{"compound": "GdZnSi", "space_group": "P-6m2", "method": "DFT-r2SCAN", "total magnetic moment per atom [μB per atom]": 2.46}
{"compound": "defect chalcopyrite CdGa2S4", "space_group": "I-4", "method": "HSEsol", "volume per atom [Å³ per atom]": 22.2, "expt.": "volume = 22.37 Å³/atom (diffraction)"}
{"compound": "Gd₂Re₂Ni₁₅", "space_group": "R3̄m, no. 166", "method": "DFT-r2SCAN", "calculated E_gap [eV]": 0.00}
{"compound": "BaYCuTe₃", "space_group": "Cmcm, no. 63", "method": "DFT-r2SCAN", "volume per atom [Å³ per atom]": 31.6, "expt.": "volume = 30.44 Å³/atom (diffraction)"}
{"compound": "Au₂O", "space_group": "Pn3̄m, no. 224", "method": "DFT-r2SCAN", "volume per atom [Å³ per atom]": 17.6}
{"compound": "Ni₅V₂O₈F₄", "space_group": "P1̄, no. 2", "method": "r2SCAN+rVV10", "volume per atom [Å³ per atom]": 10.8}
{"compound": "Cs₄SrCl₆", "space_group": "R3̄c, no. 167", "system": "compare: mixture", "method": "LDA against the same mixture", "LDA energy relative to the mixture of competing phases [meV per atom]": 14}
{"compound": "Co2P-type MnFeP", "method": "DFT-PBE", "volume per atom [Å³ per atom]": 11.2}
{"compound": "LaHSe", "space_group": "P6̄2m, no. 189", "method": "DFT-PBE", "D_calc [g cm⁻³]": 5.83, "E_coh [eV/atom]": 4.44}
{"compound": "LiSmSe₂", "space_group": "I4₁/amd, no. 141", "method": "DFT-r2SCAN", "ΔEf [eV/atom]": -1.93}
{"compound": "Sc4Sb2O", "space_group": "I4/mmm", "method": "DFT-r2SCAN", "B0 [GPa]": 90}
{"compound": "Ni₄ZnGa", "space_group": "Amm2, no. 38", "method": "DFT-r2SCAN", "ΔEf [eV/atom]": -0.23}
{"compound": "Ce3PbP", "space_group": "Pm-3m", "method": "DFT-PBE", "ΔEf [eV/atom]": -0.63}
{"compound": "MgMn₂Zn", "space_group": "F4̄3m, no. 216", "method": "DFT-r2SCAN", "volume per atom [Å³ per atom]": 15.4}
{"compound": "KTlOF₂", "space_group": "P4/mmm, no. 123", "method": "DFT-HSE06", "calculated direct gap Eg^dir [eV]": 2.24}
{"compound": "Cs2NiI6", "space_group": "Fm-3m", "method": "r2SCAN+rVV10", "D_calc [g cm⁻³]": 5.19, "E_hull (compound itself excluded from the hull) [meV per atom]": 56, "E_coh [eV/atom]": 2.57}
{"compound": "Na2MgBeF6", "space_group": "Fm-3m", "method": "DFT-r2SCAN", "volume per atom [Å³ per atom]": 10.1}
{"compound": "LaNi₂As₂", "space_group": "I4/mmm, no. 139", "method": "DFT-r2SCAN", "volume per atom [Å³ per atom]": 17.3}
{"compound": "marcasite FeS₂", "space_group": "Pnnm, no. 58", "system": "no spin", "method": "DFT-PBE", "elastic shear modulus [GPa]": 126, "elastic modulus [GPa]": 296, "expt.": "FeS2 (pyrite, Pa-3): shear modulus = 132.5 GPa, Young's modulus = 286.8 GPa (298 K, average value)"}
{"compound": "AgCo₂CrSe₄", "space_group": "C2/m, no. 12", "method": "DFT-r2SCAN", "D_calc [g cm⁻³]": 5.56, "E_coh [eV/atom]": 3.65}
{"compound": "ZrAuAl", "space_group": "P6̄m2, no. 187", "method": "DFT-r2SCAN", "B0 [GPa]": 135}
{"compound": "EuSeO₃", "space_group": "Pmn2₁, no. 31", "method": "DFT-r2SCAN", "ΔEf [eV/atom]": -1.92}
{"compound": "La₅PbBi₂", "space_group": "Ama2, no. 40", "method": "DFT-r2SCAN", "volume per atom [Å³ per atom]": 35.0}
{"compound": "Ni₃O₄", "space_group": "Cmmm, no. 65", "method": "DFT-r2SCAN", "D_calc [g cm⁻³]": 5.84, "E_hull (compound itself excluded from the hull) [meV per atom]": 11, "E_coh [eV/atom]": 4.73}
{"compound": "ScCdIn₂", "space_group": "P4/mmm, no. 123", "method": "DFT-r2SCAN", "B0 [GPa]": 70}
{"compound": "LaIr₂B₂", "space_group": "I4/mmm, no. 139", "method": "DFT-r2SCAN", "volume per atom [Å³ per atom]": 15.6}
{"compound": "Ag₄P₂O₇", "space_group": "Cm, no. 8", "method": "DFT-r2SCAN", "D_calc [g cm⁻³]": 5.20, "E_hull (compound itself excluded from the hull) [meV per atom]": 25, "E_coh [eV/atom]": 4.32, "expt.": "Ag4P2O7 (phase not stated): density = 5.306 g/cm³ (280.7 K)"}
{"compound": "V₃RuP₄", "space_group": "Cmce, no. 64", "method": "PBEsol, at 300 K with vibrations", "PBEsol volume at 300 K including vibrational effects [Å³ per atom]": 13.14}
{"compound": "Ca2Al2O5", "space_group": "Ima2", "method": "DFT-HSE06", "calculated E_gap [eV]": 5.34}
{"compound": "LuPdIn", "space_group": "P6̄2m, no. 189", "system": "element: H", "method": "DFT-r2SCAN", "average binding energy Eb of H in the voids of the host lattice [eV/atom]": 0.39, "volume expansion upon H insertion [%]": 2.4, "number of H atoms inserted per formula unit": 0.67, "ΔE vs. competing phases (H-filled host) [meV per atom]": 14, "abs(ΔV)/number of H atoms inserted [Å3]": 2.2}
{"compound": "CsTaSe₃", "space_group": "P6₃/mmc, no. 194", "method": "HSEsol", "calculated E_gap [eV]": 0.00}
{"compound": "TiTaAlC", "space_group": "P6₃mc, no. 186", "method": "DFT-PBE", "D_calc [g cm⁻³]": 7.84, "E_hull (compound itself excluded from the hull) [meV per atom]": -40, "E_coh [eV/atom]": 6.84, "N(EF) [per eV per atom]": 0.33}